DFT results

Compound & Space group & System & Functional & Average volume per atom [A^3/atom] & expt. \\
\hline
Cs2CuNbSe4 (cesium copper niobium selenide) & Fddd & +3% uniaxial strain along [001] & PET-OMat-S (machine-learned potential) & 36 & unstrained Cs2CuNbSe4 (Fddd): volume = 33.39 Å³/atom (293 K, diffraction) \\